| crystal | space group | system | theory | remark | result | observed |
|---|---|---|---|---|---|---|
| GaNi₂La₂As | #44 | +1% biaxial strain in the (001) plane | SevenNet-0 (machine-learned potential) | - | atomic volume 21 Å^3/atom | - |
| Sn₂CdMgSe₄ | #65 | +1.6% uniaxial strain along [001] | SevenNet-l3i5 (machine-learned potential) | - | total energy per atom referenced to zero strain 1.044 meV atom⁻¹; stress along the uniaxial loading direction (positive for tension) 0.841 GPa | - |
| Pt₂Sn₂S₇Se | #8 | -1.5% uniaxial strain along [100] | r2SCAN+D3(BJ) | - | a-axis length 12.97 angstrom; lattice constant b 3.622 angstrom; c-axis length 12.46 angstrom; density 5.985 g/cm^3; average nearest-neighbor distance 2.454 angstrom; d_min(Pt–first shell) 2.384 angstrom | - |
| GaInSeTe | #160 | - | PET-OMAD-S+D3(BJ) (machine-learned potential) | - | B_0 35 GPa | - |
| MgZnAsI | P3m1 | - | PET-MAD-S 1.6+D3(BJ) (machine-learned potential) | - | lowest ω_opt(Γ) (< 0 if imaginary) 31.88 1/cm | - |
| TiZrMg₂O₆ | #146 | - | LDA | doubtful: it includes the strain energy of another functional's geometry | ΔH_f -3.3 eV/atom | - |
| SnSSe | C2/m | -0.5% uniaxial strain along [010] | r2SCAN+rVV10 | doubtful: it includes the strain energy of another functional's geometry | total energy per atom referenced to zero strain -0.073 meV atom⁻¹ | - |
| α-SeBr | - | at 6 GPa | rev-vdW-DF2 | - | maximum first-shell Br–neighbour separation r_max 2.499 angstrom; volumetric change -18.52 % | - |
| FeCoB | Ima2 | +3% biaxial strain in the (001) plane | GGA-PBEsol | - | magnetization M 1.0 Bohr magnetons per atom | - |
| FeKBr₄ | #123 | - | SevenNet-l3i5 (machine-learned potential) | - | ΔH_f -0.8 eV/atom | - |
| Cd₃Mg₂STe₄ | #8 | -2.4% uniaxial strain along [010] | GGA-PBE | - | a-axis length 15.10 angstrom; lattice constant b 4.430 angstrom; c-axis length 11.19 angstrom; density 4.714 g/cm^3; average nearest-neighbor distance 2.710 angstrom; d_min(Cd–first shell) 2.602 angstrom | - |
| θ-CuGa₂ | - | - | GGA-PBEsol | - | B_0 83 GPa | - |
| Bi₄S₃Te₃ | #10 | - | PBE+D3(BJ) | - | ΔH_f -0.3 eV/atom | - |
| Ti2Ni | Fd-3m | at 3 GPa | GGA-PBEsol | doubtful: the cell may not be fully relaxed | atomic volume 14 Å^3/atom | Ti2Ni (Fd-3m) at ambient pressure: volume 14.94 Å³/atom (diffraction) |
| In₂YN₃ | #164 | - | MACE-MPA-0 (machine-learned potential) | - | lowest ω_opt(Γ) (< 0 if imaginary) 80.07 1/cm | - |
| 2H-WTe₂ | - | - | LDA | - | calculated energy gap 0.8 eV | WTe2 (1T' monolayer, Pmn21): band gap 0.06 eV (monolayer, film, doped, ARPES) |
| CsCl-type CoSi | - | - | GGA-PBE | doubtful | Fermi-surface average of v_F 2.523 10⁵ m/s | - |
| Pb₄SSe₃ | #123 | -4.5% uniaxial strain along [001] | PET-OMat-S (machine-learned potential) | - | lowest ω_opt(Γ) (< 0 if imaginary) -41.02 1/cm | - |
| NbTaLiKO₆ | #146 | - | GGA-PBE | doubtful: it includes the strain energy of another functional's geometry | ΔH_f -2.6 eV/atom | - |
| CaCu5-type Cu₅Y | #191 | -1% biaxial strain in the (0001) plane | r²SCAN | - | a-axis length 4.958 angstrom; c-axis length 4.064 angstrom; density 7.804 g/cm^3; average nearest-neighbor distance 2.545 angstrom; d_min(Y–first shell) 2.863 angstrom; maximum first-shell Y–neighbour separation r_max 3.205 angstrom | unstrained Cu5Y (P6/mmm): a = 5.005, c = 4.097 Å (diffraction) |
| MoSe2 | - | sheet, +2.4% uniaxial strain in its plane, at right angles to a shortest lattice vector, other dimensions held | GFN1-xTB (tight binding) | doubtful | hole conductivity effective mass (directional harmonic mean) 1.798 m_0 | - |
| LiHNb₂O₆ | #146 | - | MACE-MPA-0 (machine-learned potential) | - | ΔH_f -2.3 eV/atom | - |
| Nb₂O₅ | #55 | - | r²SCAN | - | calculated minimum direct energy gap 2.955 eV | Nb2O5 (orthorhombic, Pbam): band gap 3.5 eV |
| Eu5PbGe5 | P-6m2 | - | PBE+U | - | a-axis length 5.792 angstrom; c-axis length 10.56 angstrom | - |